Within r²SCAN+U, CaCuP4O12 [No. 15] is found to have a ⟨V_Bader⟩(Ca) of 11.9 Å^3, a ⟨V_Bader⟩(Cu) of 8.9 Å^3, a ⟨V_Bader⟩(P) of 2.9 Å^3 and a ⟨V_Bader⟩(O) of 16.1 Å^3.
Mn4Ta2O9 [Cc] was studied in DFT-HSE06, where its calculated VBM–CBM gap equals 4.0 eV. Experimentally, Mn4Ta2O9 (P-3c1) has a band gap of 3.5 eV (powder, UV-vis diffuse reflectance).
MgNb2Ru3 [No. 123] was studied in DFT-r2SCAN, where its per-atom electron population of the occupied Nb(4d) states equals 4.0, its EF-referenced center of mass of the occupied Nb 4d partial DOS equals -3.59 eV, its per-atom electron population of the occupied Ru(4d) states equals 7.4 and its EF-referenced center of mass of the occupied Ru 4d partial DOS equals -3.03 eV.
ordered W0.5Mo0.5Te2 [No. 8] was studied in DFT-HSE06, where its calculated SOC-corrected band gap equals 0.00 eV.